{"formula": "Au2MnSnS4", "sg": "I-42m", "xc": "PBEsol", "net spin moment [μB per atom]": 0.57}
{"formula": "NbP", "sg": "I41md", "xc": "PBEsol", "cell length a [Å]": 3.319, "unit-cell edge length c [Å]": 11.28, "density ρ [g/cm^3]": 6.621, "average nearest-neighbor distance [Å]": 2.517, "minimum distance from Nb to its nearest neighbors [Å]": 2.517, "longest Nb bond length in the first coordination shell [Å]": 2.524, "lab value": "a = 3.325, c = 11.38 Å (NbP type, room-temperature phase), density = 6.48 g/cm³ (β)"}
{"formula": "VNbO4", "sg": "I-4m2", "case": "-1% biaxial strain in the (001) plane", "xc": "PBEsol", "net spin moment [μB per atom]": 0.30}
{"formula": "BaMoS4", "sg": "I41/a", "xc": "HSE06@PBE", "calculated energy band gap [eV]": 1.89}
{"formula": "Sc5FeSb3", "sg": "P63/mcm", "xc": "PBE", "remark": "doubtful", "near-Fermi-level density of states (DOS, window half-width ≈ 0.4 eV) [states/eV per atom]": 0.909}
{"formula": "β-InSe", "xc": "r2SCAN+D3(BJ)", "calculated minimum direct band gap [eV]": 0.798, "lab value": "band gap = 1.34 eV (12 K, photoluminescence)"}
{"formula": "Ge3C", "sg": "P3m1", "xc": "GFN1-xTB (tight binding)", "remark": "without LO-TO splitting", "ω_max(Γ) [1/cm]": 580}
{"formula": "Pb2TiSnO6", "sg": "P4mm", "case": "+3.6% biaxial strain in the (110) plane", "xc": "MACE-MPA-0 (machine-learned potential)", "mean atomic volume [Å³/atom]": 14.3}
{"formula": "LiAgTa2O6", "sg": "R3", "xc": "WC", "remark": "doubtful", "directionally averaged hole effective mass (harmonic mean) [m0]": 1.844}
{"formula": "ordered Al0.25Ga0.75N", "sg": "Pm", "xc": "HSE06@PBE", "calculated energy band gap [eV]": 3.46, "lab value": "Al0.25Ga0.75N (alloy, P63mc): band gap = 3.95 eV (film, 106 nm, 300 K, spectroscopic ellipsometry)"}
{"formula": "L10 TiGa", "sg": "P4/mmm", "xc": "PET-OMat-S (machine-learned potential)", "heat of formation [eV/atom]": -0.47}
{"formula": "CrGeTe3", "case": "isolated sheet, -1.2% biaxial strain in its plane", "xc": "r²SCAN", "largest atomic spin magnetic moment [μ_B]": 2.954}